Computed values

Q: What does DFT-PBE give for inverse spinel magnesium orthostannate (space group Imma, no. 74)?
A: The average volume per atom is 12.0 Å^3/atom.

In the lab, HgTe (F-43m) shows a volume of 33.70 Å³/atom (diffraction).
Q: What does PBE+D3 give for HgTe (space group F-43m)?
A: The average volume per atom is 35.7 Å^3/atom.

As measured, PtHfSi (Pnma) has a volume of 15.91 Å³/atom (diffraction).
Task: estimate the PET-OMAD-S (machine-learned potential) result for PtHfSi (space group Pnma, no. 62).
Answer: average volume per atom 15.8 Å^3/atom

Q: What does Stillinger-Weber (force field) give for CdZnS2 (space group Pmn21)?
A: The average volume per atom is 22.2 Å^3/atom.

Task: estimate the DFT-PBEsol result for TlScS2 (space group P63/mmc) (+1% biaxial strain in the (0001) plane).
Answer: average volume per atom 22.5 Å^3/atom

Q: What does DFT-PBEsol give for Li3La (space group P4/mmm)?
A: The average volume per atom is 25.9 Å^3/atom.

In experiments on LaB6 (Pm-3m), the volume is 10.26 Å³/atom (diffraction).
Q: What does DFT-PBE give for LaB6 (space group Pm-3m)?
A: The average volume per atom is 10.3 Å^3/atom.

Q: What does DFT-PBEsol give for InCu7O4 (space group C2/m) (-3% biaxial strain in the (100) plane)?
A: The average volume per atom is 13.8 Å^3/atom.

In experiments on PdCs2C2 (P-3m1), the volume is 29.02 Å³/atom (diffraction).
Q: What does DFT-PBE give for PdCs2C2 (space group P-3m1, no. 164)?
A: The average volume per atom is 30.3 Å^3/atom.

Task: estimate the MACE-MPA-0 (machine-learned potential) result for Pd3Co5 (space group P-6m2, no. 187) (-0.5% uniaxial strain along [0001]).
Answer: average volume per atom 12.8 Å^3/atom

When HfCl4 (P2/c) is measured, the volume is 27.35 Å³/atom (diffraction).
Q: What does PET-MAD-S 1.6+D3(BJ) (machine-learned potential) give for hafnium tetrachloride (HfCl4) (space group P2/c, no. 13)?
A: The average volume per atom is 27.2 Å^3/atom.

Task: estimate the PW91 result for CdBeNCl (space group P3m1, no. 156) (at 5 GPa).
Answer: average volume per atom 16.4 Å^3/atom